Simulation summary

Compound & Symmetry & System & expt. & Theory & Remark & Result \\
\hline
ZrVN & P4/nmm & - & - & PET-OMAD-S (machine-learned potential) & - & bulk modulus K 208 GPa \\
InAl$_2$N$_3$ & P3m1, #156 & fixed GaAl$_2$N$_3$ cell & - & PBE0 & - & calculated E$_g$^dir 3.481 eV \\
Li$_2$RhIn & F$\bar{4}$3m, #216 & - & - & PET-OMAD-S (machine-learned potential) & - & bulk modulus K 79 GPa \\
rock-salt NaH & - & - & - & GGA-PBEsol & - & VRH shear modulus G 20.43 GPa; Young's modulus (Voigt–Reuss–Hill average) 47.79 GPa; single-crystal elastic constant C11 47.76 GPa; single-crystal elastic constant C12 12.28 GPa; single-crystal elastic constant C44 22.45 GPa \\
AlBNAs & R3m & -1% biaxial strain in the (0001) plane & - & PBEsol on HSE06 bands + spin-orbit coupling & doubtful & hole mobility μ$_h$ at 300 K (averaged over directions) 291.7 cm²/(V s); hole mobility at 300 K averaged over directions in the strained plane 422.7 cm²/(V s); mobility of holes along the normal to the strained plane at T = 300 K 29.63 cm²/(V s) \\
CdCSe$_3$ & R$\bar{3}$c, #167 & - & - & PBE0@PBE & - & calculated E$_g$^dir 2.093 eV \\
HfNb$_3$N$_4$ & P$\bar{6}$m2, #187 & - & - & GGA-PBEsol & - & room-temperature resistivity 24.3 μΩ·cm \\
bct Sn & I4/mmm, #139 & - & volume = 29.51 Å³/atom (diffraction) & PET-OMat-S (machine-learned potential) & - & volume 27.8 Å3/atom \\
Au & Fm$\bar{3}$m, #225 & +2% biaxial strain in (001), no Poisson relaxation & unstrained Au (Fm-3m): plasma energy = 9 eV (approximate, Drude plasma energy), plasma energy = 9 eV, plasma energy = 9 eV (Drude, interband term separate) & r²SCAN & - & N(E) within ~0.2 eV of E$_F$ 0.277 states/eV per atom; avg. Fermi velocity v$_F$ 14.11 10⁵ m/s; orientationally averaged unscreened plasma frequency 8.953 eV; in-plane Drude plasma frequency 8.952 eV; Drude ħω_p (c-axis component) 8.956 eV; orientation-averaged ρλ product 8.739 10⁻¹⁶ Ω m² \\
ordered Sr$_{0.5}$Ca$_{0.5}$ & P4/mmm, #123 & - & - & DFT-LDA & - & volume 43.0 Å3/atom \\
rutile SnO2 & P42/mnm & - & a = 4.738, c = 3.188 Å (rutile, 299 K, X-ray diffraction), density = 7 g/cm³ (tetragonal) & GGA-PBEsol & - & cell length a 4.775 Å; c-axis lattice parameter 3.221 Å; mass density 6.815 g/cc; ⟨d$_{NN}$⟩ 2.069 Å; shortest center-to-vertex distance in the Sn coordination polyhedron 2.069 Å; largest Sn–ligand distance in the first coordination shell 2.074 Å \\
AgCuTi2 & P3m1 & - & - & r²SCAN+SOC & doubtful: it includes the strain energy of another functional's geometry & formation energy 0.10 eV/atom \\